compound & space group & case & functional & remark & result & experiment \\
\hline
rhombohedral Al5 As2 N1 P2 & R3m, #160 & - & DFT-r2SCAN & - & directionally averaged hole effective mass (harmonic mean) 0.335 mₑ & - \\
cubic Fe1 Lu1 Zn4 & F-43m, #216 & - & PBEsol+DMFT & - & calculated VBM–CBM gap 0.0 eV & - \\
chalcopyrite CdGeAs2 & - & biaxially strained by -3.6% in the (100) plane, cell otherwise fixed & vdW-DF-C09 & doubtful: the gap is so narrow that the bands may be crossed or inverted & calculated VBM–CBM gap 0.0 eV & unstrained CdGeAs2 (chalcopyrite, I-42d): band gap = 0.53 eV (298 K) \\
cubic Cs2 I6 Th1 & Fm-3m, #225 & - & DFT-r2SCAN & doubtful & directionally averaged hole effective mass (harmonic mean) 1.077 mₑ & - \\
trigonal C4 Hf1 Si2 W1 & P3m1, #156 & ordering with P3m1 symmetry, 10% of pairs unlike & DFT-r2SCAN & - & ΔE_f 0.0 eV atom⁻¹ & - \\
In2B2Al3As7 & R3m & -1% biaxial strain in the (0001) plane & DFT (LDA) & - & atomic volume 21 Å3/atom & - \\
double perovskite Ba2MoNiO6 & - & - & DFT-PBEsol & not the ground state & density 6.873 g/cm³; ⟨d_NN⟩ 2.118 Å; a 7.977 Å; ⟨d⟩ from the Mo site to its 6 NNs 1.926 Å & a = 8.049 Å (diffraction) \\
orthorhombic Al2 Cd1 O4 & Imma, #74 & (001) in-plane biaxial strain of +4.5% & MACE-MPA-0 (machine-learned potential) & - & ΔE vs. the undeformed cell 29.43 meV atom⁻¹; avg. in-plane stress (+ = tension) 8.861 GPa & - \\